A sheet of BiSbSe3 [R3m] (1 layer) was studied in HSE (remark: doubtful), where its ionization energy equals 5.99 eV.

Within GGA-PBEsol, orthorhombic AsLi6Sb [Amm2] is found to have an enthalpy of formation of -0.66 eV per atom.

Within GGA-PBEsol, an As dopant on a Se site (site 2 of 3) in a sheet of Sb2Se3 (antimony(III) selenide) (5.56% As) is found to have a calculated largest energy gap near the Fermi level of 0.642 eV and a calculated energy gap between occupied and unoccupied states of 0.000 eV.

monoclinic HfZrO4 (hafnium zirconate) [Pc] was studied in GGA-PBE, where its density ρ equals 7.794 g/cc, its lattice constant a equals 5.166 Å, its b lattice parameter equals 5.217 Å, its unit-cell edge length c equals 5.352 Å, its cell angle beta (conventional cell) equals 99.66 degrees and its avg. distance from Hf to its 7 NNs equals 2.156 Å.

Cl substituting for Se (site 3 of 5) in Nb2W2S3Se5 [P3m1] (6.67% Cl) was studied in PBE+D3(BJ) (remark: doubtful), where its density of states within about 0.4 eV of the Fermi energy equals 0.337 states/eV per atom.

monoclinic As2GaIn3PSb [Pm] was studied in GGA-PBEsol, where its enthalpy of formation equals -0.17 eV per atom.

K3NaTeSeO6 [P3] was studied in HSE06@PBE, where its calculated bandgap equals 5.21 eV.

Within r²SCAN, HfTiNi2Sn2 [Pmn21] (remark: without LO-TO splitting) is found to have a highest phonon wavenumber at q = 0 (without LO–TO splitting) of 268 cm-1.

A Mg dopant on a Na site in rhombohedral CrNaSe2 [R-3m] (1 in 7) was studied in GGA-PBE, where its calculated largest energy gap near the Fermi level equals 0.727 eV and its calculated energy gap between occupied and unoccupied states equals 0.000 eV.

A neutral Sr-site vacancy (next to 6 Sn) in hexagonal InSnSr [P6_3/mmc] (36-atom cell, from the pure elements) was studied in r²SCAN, where its formation energy E_f equals 2.70 eV.

Within GGA-PBE, a Ga dopant on a Si site in cubic CoSiV [F-43m] (1 in 8) is found to have a calculated largest energy gap near the Fermi level of 0.506 eV and a calculated energy gap between occupied and unoccupied states of 0.000 eV.

Within MACE-MPA-0 (machine-learned potential), D024 Ni3Ti(0001) surface (14.6 Å film) is found to have a surface energy per unit area of 1.94 J m⁻².

orthorhombic MgO4Zn3(010) surface [Amm2] (4.0 Å film) was studied in GGA-PBE, where its calculated bandgap equals 0.00 eV. Measurements on Mg0.25Zn0.75O (alloy, wurtzite, P63mc) find a band gap of 3.8 eV (film, 300 K, optical absorption).

A neutral Cd-site vacancy in rhombohedral CdO2Zn [R3m] (28-atom cell) was studied in GGA-PBEsol, where its mean radial displacement of the defect's first coordination shell (positive outward) equals 0.015 Å and its maximum host-atom displacement Δr_max equals 0.162 Å.

SnGeO4 [Cmmm] was studied in HSE06@PBE, where its calculated direct band gap equals 2.803 eV.

Within MS2, tetragonal O8Ti3Zr [I-42m] (remark: doubtful: it includes the strain energy of another functional's geometry) is found to have a mixing energy relative to ZrO2 and TiO2 in the P42/nmc structure of -3.983 meV/atom.